We ran HSE06 on SrLaPSe (R3m) and found that its atomic volume is 29.4 Å^3/atom.
When diantimony trioxide (P21/c) is calculated with r2SCAN+rVV10 (remark: doubtful: it includes the strain energy of another functional's geometry), the structural energy difference relative to the Pccn form is 27.44 meV per atom.
Experimentally, NbNi3 (Pmmn) has a formation enthalpy of -130 kJ/mol (give or take 0.049, by calorimetry). We ran PBEsol on NbNi3 (P63/mmc) and found that its enthalpy of formation is -0.32 eV per atom.
We ran PET-MAD-S 1.6 (machine-learned potential) on Cu9NTe3 (Pm-3m) (remark: without LO-TO splitting) and found that its ω_max(Γ) is 201 cm^-1.
We ran r2SCAN+rVV10 on Fe2Sb3 (R-3c) (-1.5% biaxial strain in the (0001) plane) (remark: doubtful) and found that its atomic volume is 20.2 Å^3/atom.
We ran HSE06 on Mn4GeC2As (P-6m2) and found that its magnetic moment is 1.75 μ_B/atom.
When In3GaTe2Se2 (R3m) (-2.4% biaxial strain in the (0001) plane) is calculated with HSE06+D3, the computed energy gap is 0.88 eV.
When Li4CdP2 (R-3m) is calculated with r2SCAN, the harmonic mean of the directional hole effective masses is 0.650 m0.
When Ga3Al2N3Sb2 (Cm) is calculated with r2SCAN, the mean bond length between the Sb site and its 4 nearest neighbours is 2.776 Å.
When Ru2AgCu5 (P3m1) (-3% uniaxial strain along [0001]) is calculated with MS-B86bl, the atomic volume is 12.7 Å^3/atom.
We ran WC on CaMnPH (P63mc) (remark: not the ground state; doubtful: it includes the strain energy of another functional's geometry) and found that its enthalpy of formation is -0.58 eV per atom.
When PbGa2 (I4/mmm) is calculated with HSE06 (remark: doubtful), the mean Fermi speed is 12.74 10⁵ m/s.
When Rb2K2CdP2 (R-3m) is calculated with PBEsol, the computed energy gap is 0.74 eV.
We ran LAK on La4Sn2O (I4/mmm) (remark: doubtful: the average over energy may be far from the value at the Fermi level itself, and can even change the other way) and found that its density of electronic states g(E) within roughly 0.2 eV on either side of the Fermi level is 1.134 states/eV per atom.
We ran r2SCAN on FeZn13 (C2/m) (+1.2% biaxial strain in the (001) plane) (remark: doubtful) and found that its strain energy E_s is 2.302 meV per atom.
When Ni2GaS4 (Fd-3m) is calculated with PBEsol, the density of electronic states g(E) within roughly 0.4 eV on either side of the Fermi level is 0.662 states/eV per atom, the G_Hill is 32.92 GPa, the aggregate Young's modulus Y (VRH) is 89.56 GPa, the C11 is 130.2 GPa, the C12 is 94.88 GPa and the C44 is 49.88 GPa.